DFT results

CrTi3Se8 [R-3m, No. 166] by r2SCAN+rVV10 => V/N 22 A^3/atom
cubic perovskite BaZrO3 by r2SCAN0 => E_f -3.7 eV/atom; vs measured: formation enthalpy -1779.5 kJ/mol, or -3.6886 eV/atom (298 K)
AgAu [R-3m, No. 166], (01-12) surface plane by RPBE => Ead of H using RPBE 0.23 eV, CO adsorption energy (RPBE) 0.00 eV, H adsorption energy minus CO adsorption energy (RPBE) 0.23 eV
ThCr2B6 [Immm, No. 71] by r2SCAN => compression modulus 254 GPa
Ti5Si4 [P4_12_12, No. 92] by r2SCAN => density 4.30 g/cm³, decomposition energy ΔEd (compound minus competing phases) -21 meV/atom, E_coh 5.50 eV/atom, density of states at the Fermi energy 0.60 per eV per atom; vs measured: density 4.25 g/cm³ (tetragonal)
La2NiP [Cmcm, No. 63] by r2SCAN+rVV10 => modulus of rigidity 28 GPa, Young's modulus 73 GPa
rhombohedral KNbO3 by HSE06 => theoretical smallest direct band-gap energy Eg,dir 4.50 eV
YBiTe3 [R3m, No. 160] by HSE06 => theoretical bandgap energy 1.4 eV
Ni5GeP [P4/mmm, No. 123], (112) surface plane, no spin by r2SCAN => work function Φ 5.0 eV
W7Mo [Im-3m, No. 229] by r2SCAN => E_f 0.0 eV/atom
Nb9O21(AsO4) [C2, No. 5] by G0W0@r2SCAN => theoretical G0W0 band gap 4.03 eV
ZrNb5C4 [C2/m, No. 12], interstitial As by r2SCAN => single-atom arsenic binding energy in the host -1.22 eV, effective volume of one added arsenic atom 18.7 Å³, change in total cell magnetisation on addition of one arsenic atom 0.00 μ_B
La2ZrO5 [Pnma, No. 62] by HSE06 => magnetization M 0.0 μ_B/atom
beta-NaFeO2-type MgSiN2, neutral N vacancy by r2SCAN => vacancy-induced change in total magnetic moment 1 μ_B
tetragonal BaTiO3 by r2SCAN => V/N 13 A^3/atom; vs measured: volume 12.81 Å³/atom (298 K, diffraction)
NaCuTe [P4/nmm, No. 129] by r2SCANh => V/N 23 A^3/atom; vs measured: volume 22.73 Å³/atom (diffraction)